Q: What does rVV10 give for H2InBr5 [P1, no. 1] (in the unit cell of H2GaBr5) (remark: without LO-TO splitting)?
A: The highest zone-center phonon frequency is 2227 cm-1.

Task: estimate the r2SCAN+D4 result for RbMg4Sb3 [P4/mmm].
Answer: hole mass (harmonic mean over directions) 0.558 m_e

Task: estimate the HSE06+D3 result for tetragonal CHN [I4mm] (at 6 GPa).
Answer: calculated band gap 7.31 eV

Q: What does r2SCAN give for SrInGeH [P3m1, no. 156]?
A: The hole mass (harmonic mean over directions) is 0.181 m_e.

Task: estimate the LDA result for CaFe2Si2 [I4/mmm, no. 139] (under uniaxial strain of +1% in the [100] direction).
Answer: net magnetic moment 0.53 μB/atom

Q: What does HSE06 give for hexagonal Na3Sb [P63/mmc]?
A: The lattice constant a is 5.320 Å, the lattice constant c is 9.463 Å, the density is 2.731 g/cm³, the mean distance to the nearest neighbour is 3.113 Å, the shortest distance from Sb to its first shell of neighbours is 3.071 Å and the longest distance from Sb to its first shell of neighbours is 3.453 Å.
When it is measured, a = 5.366 Å and the density is 2.67 g/cm³ (Na3As type).

Q: What does r2SCAN give for PbGeSi3 [R3m] (on the lattice of SnGeSi3) (remark: without LO-TO splitting)?
A: The highest zone-center phonon frequency is 488 cm-1.

Task: estimate the HSE06 result for Li2O [Pnma, no. 62].
Answer: calculated smallest direct gap 7.407 eV

Q: What does HISS give for InBiO4 [Cmmm, no. 65] (-1.5% biaxial strain parallel to (001))?
A: The volume is 12.6 Å³/atom.

Q: What does PBEsol give for Cs2TeCl4I2 [I4/mmm]?
A: The bulk modulus is 11 GPa.

Task: estimate the HSE06 result for LuNbO4 [P4/nbm, no. 125].
Answer: volume 11.8 Å³/atom

Task: estimate the HSE06 result for TaSb2 [P4/nmm] (on the lattice of HfSb2).
Answer: density of states within about 0.2 eV of the Fermi level 0.489 states/eV per atom

Q: What does HISS+SOC give for CuBOSe [Cc, no. 9] (under 6 GPa)?
A: The calculated band gap is 2.91 eV.

Q: What does SevenNet-l3i5 (machine-learned potential) give for Ca3AuSn2 [P4/mmm, no. 123]?
A: The elastic constant C44 is 14.57 GPa, the Poisson's ratio (Hill average) is 0.359, the longitudinal speed of sound in a polycrystal is 3.257 km/s, the transverse speed of sound in a polycrystal is 1.528 km/s and the elastic Debye temperature is 170.8 K.

Q: What does LDA give for Pb2BO3Br [P321]?
A: The elastic constant C33 is 41.87 GPa, the elastic constant C44 is 16.71 GPa, the Poisson's ratio (Hill average) is 0.305, the longitudinal speed of sound in a polycrystal is 2.977 km/s, the transverse speed of sound in a polycrystal is 1.576 km/s and the elastic Debye temperature is 195.4 K.

Q: What does HSE06 give for MgScZr [I4mm, no. 107]?
A: The density of states within about 0.2 eV of the Fermi level is 0.468 states/eV per atom and the mean Fermi velocity is 4.070 10⁵ m/s.

Task: estimate the rev-vdW-DF2 result for LaYRu2Co2B4 [C222, no. 21] (under uniaxial strain of +1.5% in the [100] direction).
Answer: volume 14.0 Å³/atom

Q: What does r2SCAN give for GeSiO4 [Cmmm] (remark: without LO-TO splitting)?
A: The highest zone-center phonon frequency is 906 cm-1.

Task: estimate the mBEEF result for NaCaLuH6 [P-6, no. 174] (under 5 GPa).
Answer: volume 10.3 Å³/atom

Q: What does HSE06 give for AgInSn [I4mm]?
A: The calculated band gap is 0.00 eV.

Q: What does r2SCAN+D3(BJ) give for Ga2AlB2Sb5 [Cm]?
A: The calculated smallest direct gap is 0.368 eV.

Task: estimate the PBEsol result for MgTe [Pmmn, no. 59].
Answer: lowest optical phonon at the zone centre (negative if imaginary) 26.01 cm⁻¹, mean lattice thermal conductivity at 300 K 1.982 W/(m K) and mean lattice thermal conductivity at 300 K with a single isotope of each element 2.014 W/(m K)

Task: estimate the SCAN result for Cs2WBr6 [Fm-3m] (remark: doubtful: a missing or small moment may come from starting with too little spin, or none).
Answer: density of states within about 0.2 eV of the Fermi level 1.369 states/eV per atom

Q: What does PBEsol+SOC give for Mg3FeO4 [Pm-3m] (remark: not the ground state)?
A: The net magnetic moment is 0.00 μB/atom.